DFT results

lanthanum copper oxyselenide (LaCuOSe) (space group P4/nmm), Se-site As (AsSe), substitution level 1/8
functional: DFT-PBEsol
calculated max. energy gap near E_F: 1.334 eV
calculated energy separation between the highest filled and lowest empty states: 0.000 eV
experiment: undoped LaCuOSe (P4/nmm): band gap = 2.8 eV (powder, diffuse reflectance absorption edge)

CdHg4ZnSe6(010) surface (space group Cm), thickness t = 12.8 Å
functional: Stillinger-Weber (force field)
surface energy per unit area: 0.5 J/m^2

WMoO6 (space group Pmc21)
functional: HSE06@PBE
calculated minimum direct band gap: 3.903 eV

YBi3Se4 (space group Pm-3m)
functional: DFT (LDA)
DOS within ~0.4 eV of E_F: 0.704 states/eV per atom